{"compound": "HfZrV2C3N", "space_group": "P2/m", "method": "DFT (r2SCAN)", "volume [Å³ per atom]": 10.6}
{"compound": "KO(110) surface", "space_group": "Cmce", "system": "7.2 Å thick film", "method": "DFT (LDA)", "ionization energy [eV]": 2.44}
{"compound": "HfZr2C3", "space_group": "I4/mmm", "method": "SevenNet-l3i5 (machine-learned potential)", "volume [Å³ per atom]": 13.0}
{"compound": "Ti8C3N2", "space_group": "C2/m", "system": "neutral C vacancy (VC) (site 1 of 2), 26-site supercell, all Δμ = 0 relative to the elemental phases", "method": "DFT (PBEsol)", "ΔE_f [eV]": 2.42}
{"compound": "Ti5Ru6As", "space_group": "Immm", "method": "MACE-MPA-0 (machine-learned potential)", "volume [Å³ per atom]": 14.3}
{"compound": "pyroxene CaZnGe2O6(001) surface", "system": "5.2 Å thick film", "method": "hybrid DFT (HSE06)", "specific surface energy [J m-2]": 0.84}
{"compound": "GaAlS3", "space_group": "P1", "system": "neutral Al self-interstitial (Al_i), 30-site supercell, all Δμ = 0 relative to the elemental phases", "method": "PET-OMat-S (machine-learned potential)", "ΔE_f [eV]": 0.72}
{"compound": "TiIrCoSi(110) surface", "space_group": "F-43m", "system": "6.3 Å thick film", "method": "DFT (PBEsol)", "remark": "not the ground state", "total magnetic moment per atom [μB per atom]": 0.03}
{"compound": "KIrS2", "system": "(11-20)-oriented slab, thickness: approx. 11 Å, indexing: ordered cell", "method": "sX-LDA", "ionization energy [eV]": 4.14}
{"compound": "FeNi2(10-10) surface", "space_group": "P-62m", "system": "11.7 Å thick film", "method": "PBEsol+DMFT", "calculated electronic band gap [eV]": 0.00}
{"compound": "KMnF3", "space_group": "I4/mcm", "method": "r2SCAN+rVV10", "maximum site-projected spin moment [Bohr magnetons]": 4.369, "expt.": "KMnF3 (Pnma): ordered moment = 4.8 μB (for Mn, 10 K, neutron powder diffraction)"}
{"compound": "Fr3HBrF", "space_group": "C2/m", "method": "DFT (PBEsol)", "m_e* [m0]": 0.45}